Simulation summary

Within PBEsol, Ag$_2$CuAl [I$\bar{4}$m2, #119] is found to have a lattice parameter a of 3.825 Å, a lattice constant c of 8.098 Å, a density ρ of 8.584 g cm⁻³ and an average nearest-neighbor distance ⟨d$_{NN}$⟩ of 2.705 Å. CuAu-ordered InGaP$_2$ [P$\bar{4}$m2, #115] (-1.5% isotropic strain within the (001) plane) was studied in PBEsol, where its lattice parameter a equals 3.926 Å, its lattice constant c equals 5.767 Å, its density ρ equals 4.604 g cm⁻³, its average nearest-neighbor distance ⟨d$_{NN}$⟩ equals 2.402 Å, its shortest Ga nearest-neighbour distance equals 2.366 Å and its maximum first-shell bond length around gallium equals 2.366 Å. Within PBEsol, antifluorite Mg$_2$Si (uniaxial strain ∥ [111]: +1.6%) is found to have a lattice parameter a of 6.346 Å, a density ρ of 1.994 g cm⁻³, an average nearest-neighbor distance ⟨d$_{NN}$⟩ of 2.738 Å, a shortest Mg nearest-neighbour distance of 2.738 Å, a maximum first-shell bond length around magnesium of 2.777 Å and an average transverse strain of -0.254 %. In experiments on unstrained Mg2Si (Fm-3m), a = 6.338 Å and the density is 1.98 g/cm³ (300 K). Within PBEsol, InAuPdSn [P3m1, #156] is found to have a lattice parameter a of 4.195 Å, a lattice constant c of 5.460 Å, a density ρ of 10.71 g cm⁻³ and an average nearest-neighbor distance ⟨d$_{NN}$⟩ of 2.732 Å. ScAlN$_2$ [P$\bar{4}$m2, #115] (-1% isotropic strain within the (001) plane) was studied in PBEsol, where its lattice parameter a equals 3.220 Å, its lattice constant c equals 4.701 Å, its density ρ equals 3.405 g cm⁻³, its average nearest-neighbor distance ⟨d$_{NN}$⟩ equals 1.961 Å, its shortest Al nearest-neighbour distance equals 1.927 Å and its maximum first-shell bond length around aluminum equals 1.927 Å. Within PBEsol, BN [F-43m] (+2% biaxial strain in the (111) plane) is found to have a lattice parameter a of 3.652 Å, a density ρ of 3.386 g cm⁻³, an average nearest-neighbor distance ⟨d$_{NN}$⟩ of 1.559 Å, a shortest B nearest-neighbour distance of 1.559 Å, a maximum first-shell bond length around boron of 1.589 Å and a (111) out-of-plane strain of -0.321 %. As measured, unstrained BN (cubic, zincblende, F-43m) has a density of 3.48 g/cm³ (theoretical density). As measured, unstrained BN (zincblende, F-43m) has a = 3.615 Å (298 K). Within PBEsol, hexagonal La2O3 [P-3m1] (-2.4% biaxial strain in the (0001) plane) is found to have a lattice parameter a of 3.811 Å, a lattice constant c of 6.222 Å, a density ρ of 6.914 g cm⁻³, an average nearest-neighbor distance ⟨d$_{NN}$⟩ of 2.383 Å, a shortest O nearest-neighbour distance of 2.308 Å and a maximum first-shell bond length around oxygen of 2.680 Å. In the lab, unstrained La2O3 (P-3m1) shows a density of 6.51 g/cm³ (theoretical full density). In the lab, unstrained La2O3 (hexagonal, P-3m1) shows a = 3.945, c = 6.151 Å. NaCl-type SrS was studied in PBEsol, where its lattice parameter a equals 5.968 Å, its density ρ equals 3.739 g cm⁻³ and its average nearest-neighbor distance ⟨d$_{NN}$⟩ equals 2.984 Å. In experiments on it, a = 6.02 Å (cubic) and the density is 3.7 g/cm³ (cubic, 288 K). KYS$_2$ [R$\bar{3}$m, #166] was studied in PBEsol, where its lattice parameter a equals 3.991 Å, its lattice constant c equals 21.71 Å, its density ρ equals 3.196 g cm⁻³, its average nearest-neighbor distance ⟨d$_{NN}$⟩ equals 2.839 Å, its shortest S nearest-neighbour distance equals 2.736 Å and its maximum first-shell bond length around sulfur equals 2.736 Å. Experiment gives it a = 4.022 Å (X-ray diffraction). Within PBEsol, delafossite CuInO2 [R-3m] is found to have a lattice parameter a of 3.297 Å, a lattice constant c of 17.27 Å, a density ρ of 6.447 g cm⁻³ and an average nearest-neighbor distance ⟨d$_{NN}$⟩ of 1.911 Å. As measured, it has a = 3.292, c = 17.388 Å (delafossite). Cu (uniaxial strain ∥ [111]: +2%) was studied in PBEsol, where its lattice parameter a equals 3.574 Å, its density ρ equals 9.246 g cm⁻³, its average nearest-neighbor distance ⟨d$_{NN}$⟩ equals 2.506 Å, its shortest Cu nearest-neighbour distance equals 2.506 Å, its maximum first-shell bond length around copper equals 2.549 Å and its average transverse strain equals -0.520 %. Experimentally, unstrained Cu (fcc, Fm-3m) has a = 3.61 Å (298 K) and a density of 8.92 g/cm³ (298 K). ilmenite CdTiO$_3$ [R$\bar{3}$, #148] was studied in PBEsol, where its lattice parameter a equals 5.242 Å, its lattice constant c equals 14.85 Å, its density ρ equals 5.873 g cm⁻³ and its average nearest-neighbor distance ⟨d$_{NN}$⟩ equals 1.950 Å. Experiment gives it a = 5.248, c = 14.906 Å (ilmenite, low-temperature form) and a density of 5.8 g/cm³ (ilmenite). Within PBEsol, MgZn2O3 [I-4m2] (+3% uniaxial strain along [001]) is found to have a lattice parameter a of 3.198 Å, a lattice constant c of 13.92 Å, a density ρ of 4.737 g cm⁻³, an average nearest-neighbor distance ⟨d$_{NN}$⟩ of 1.973 Å, a shortest O nearest-neighbour distance of 1.969 Å and a maximum first-shell bond length around oxygen of 1.981 Å. Within PBEsol, RuCoAl$_2$ [P4/mmm, #123] is found to have a lattice parameter a of 2.914 Å, a lattice constant c of 5.793 Å, a density ρ of 7.225 g cm⁻³ and an average nearest-neighbor distance ⟨d$_{NN}$⟩ of 2.505 Å. Within PBEsol, Hf$_2$Au [I4/mmm, #139] (+2.4% isotropic strain within the (001) plane) is found to have a lattice parameter a of 3.283 Å, a lattice constant c of 11.20 Å, a density ρ of 15.24 g cm⁻³, an average nearest-neighbor distance ⟨d$_{NN}$⟩ of 2.943 Å, a shortest Hf nearest-neighbour distance of 2.943 Å and a maximum first-shell bond length around hafnium of 3.283 Å. In the lab, unstrained Hf2Au (I4/mmm) shows a = 3.231, c = 11.606 Å (X-ray powder diffraction). Al$_2$PAs [R3m, #160] was studied in PBEsol, where its lattice parameter a equals 3.942 Å, its lattice constant c equals 19.32 Å, its density ρ equals 3.064 g cm⁻³ and its average nearest-neighbor distance ⟨d$_{NN}$⟩ equals 2.393 Å.